Calculated properties

Formula & Space group & Case & measured & Functional & Remark & Result \\
\hline
hexagonal Ir1 Sb1 & P6_3/mmc & - & - & r²SCAN & - & magnetization M 0.00 μB/atom \\
trigonal Al2 C2 U1 & P-3m1 & - & - & r²SCAN & - & largest local moment 1.82 Bohr magnetons; saturation magnetic polarisation Js 0.00 T; magnitude of the spin polarization at the Fermi level 0.0 %; FM stabilisation energy against the most favourable competing order -4 meV per magnetic atom \\
Na2Bi2Al2O7 & P-3 & - & - & r²SCAN & - & computed minimum vertical gap between the valence and conduction bands 3.78 eV \\
monoclinic Sb1 Se1 Te1 Tl1 & P2_1/c & - & - & r²SCAN & - & modulus of elasticity in shear 10 GPa; E 25 GPa \\
tetragonal TlGaSe2 (thallium gallium selenide) & I4/mcm & - & - & r2SCAN+rVV10 & - & computed minimum vertical gap between the valence and conduction bands 0.74 eV \\
cubic Cl1 Ne1 O4 Rb1 & F-43m & - & - & r²SCAN & - & computed Eg 6.58 eV \\
monoclinic B1 Br7 S1 & Pc & - & - & r2SCAN+rVV10 & - & magnetization M 0.00 μB/atom \\
RbCuZrSe3 & Cmcm & - & - & r²SCAN & - & V/N 25.6 Å³/atom \\
Fe2Si3 & P4/mmm & - & - & r2SCAN+rVV10 & - & mass density 5.74 g/cm^3; cohesive energy 5.13 eV per atom; Fermi-level density of states 0.309 per eV per atom \\
orthorhombic Ge1 Li2 Sr1 & Pmmn & - & - & GGA-PBE & - & magnetization M 0.00 μB/atom \\
rhombohedral Rb1 S2 Y1 & R3m & - & Rb1 S2 Y1 (R-3m): band gap 4.04 eV (doped, band edge in photoluminescence excitation) & DD-r2SCANH with spin-orbit coupling & - & computed Eg 4.23 eV \\
BaCa2Bi2 & P-3m1 & - & - & r2SCANh & - & V/N 40.8 Å³/atom \\
triclinic Li3 Mn1 Ni4 O8 & P-1 & double counting: following, kelvin: 600 & - & PBEsol+DMFT at 600 K & - & proportion of states on the magnetic ions at the poorer edge of the DMFT band gap, defined as 0 if the gap is absent or set by a broad band 19 % \\
orthorhombic Ag1 Br4 Mn1 & Fdd2 & - & - & r2SCAN+U & - & mass density 4.76 g/cm^3; E_compound − E_competing phases 46 meV atom⁻¹; Fermi-level density of states 0.24 per eV per atom \\
TlBa2SbO6 & P-3m1 & - & - & r²SCAN & - & magnetization M 0.00 μB/atom \\
PbHoF5 & C2/c & - & - & HSE & 4f moments left out & magnetization M 0.00 μB/atom \\